Computed values

When Cs2AlGaS4 in C2 (+2.4% biaxial strain in the (001) plane, other dimensions held) is calculated with GW (G₀W₀@PBEsol), the computed direct gap Eg,dir is 4.865 eV.

When hexagonal Sb4GeTe7 is calculated with HSE06, the computed direct gap Eg,dir is 0.501 eV.

We ran revPBE+D3 on CuPt-ordered InAlP2 in R3m and found that its computed direct gap Eg,dir is 1.525 eV. Experimentally, In0.5Al0.5P (zincblende random alloy, F-43m) has a smallest direct gap of 2.6 eV (film, low-temperature optical absorption).

We ran HSE06 on niobyl phosphate (NbPO5) in P4/nmm (relaxed from P4/n) and found that its computed direct gap Eg,dir is 5.237 eV.

We ran r²SCAN on rocksalt magnesium monosulfide (under uniaxial strain of -1.5% in the [001] direction) and found that its computed direct gap Eg,dir is 4.707 eV.

When an ultrathin sheet of Sn2SSe is calculated with HSE06, the computed direct gap Eg,dir is 1.470 eV.

When wurtzite aluminum monophosphide (uniaxially strained by +3% along [11-20], zero transverse strain) is calculated with LDA (VWN), the computed direct gap Eg,dir is 1.956 eV. Experiment gives unstrained AlP (zincblende, F-43m) a smallest direct gap of 3.58 eV (300 K).

When potassium hexafluoroarsenate(V) (KAsF6) in R-3 is calculated with PBEsol, the computed direct gap Eg,dir is 5.104 eV.